DFT results

As₃PSi₂Zn₂ [C2] | DFT-HSE06 | theoretical least direct gap 1.77 eV | theoretical band gap with spin-orbit coupling 1.71 eV
Al₃OsTa₂ [P6₃/mmc] | DFT-r2SCAN | energy of the cheapest swap of two unlike atoms 0.33 eV
SbTe2F6 [P-1] | r²SCAN+rVV10 | volume 18.9 Å³ per atom [expt.: volume = 19.62 Å³/atom (diffraction)]
BaCdFSb [P4/nmm] | DFT-r2SCAN | electronic permittivity by r2SCAN 8.01
Sr2AlCrAsO3 [P4/nmm] | DFT-r2SCAN | bulk modulus 99 GPa
1:2 ordered perovskite barium zinc tantalum oxide | DFT-HSE06 | theoretical least direct gap 5.17 eV | theoretical band gap with spin-orbit coupling 4.92 eV
Mn2CoPb3 [Cmmm] | DFT-r2SCAN | volume 22.0 Å³ per atom
LaV3O9 [P21/m], (111) surface | DFT-r2SCAN | surface energy 0.44 J/m²
KAlF₄ (potassium aluminium tetrafluoride) [P2₁/m] | r²SCAN+rVV10 | formation energy -3.69 eV per atom
La₃₂N₃₁P(100) [Pm3̄m] | DFT-r2SCAN | surface energy 0.60 J/m²
AsCeO [I4/mmm] | DFT-r2SCAN | formation energy -2.49 eV per atom
Mn (elemental manganese) [Fm3̄m], nonmagnetic calculation | DFT-r2SCAN | formation energy 0.55 eV per atom [expt.: Mn (β, P4332): formation enthalpy = 2 kJ/mol (298 K)]
Mn3(PO4)2 [P21/c], (011) surface | r²SCAN+rVV10 | ionization potential 5.81 eV
wolframite-type ScTaO4 [P2/c] | a fit to the RPA's screening (on r²SCAN's bands) | inverse range of the screening 1.45 Å⁻¹
Bi₂Se(101̄4) [P3̄m1] | r²SCAN+rVV10 | surface energy 0.38 J/m²
β-gallium sesquiselenide [Cc], carbon on the selenium site | r²SCAN, against HSE06's band edges | defect's acceptor level, above the valence-band top 0.72 eV | defect's deepest level, from the nearer band edge 0.72 eV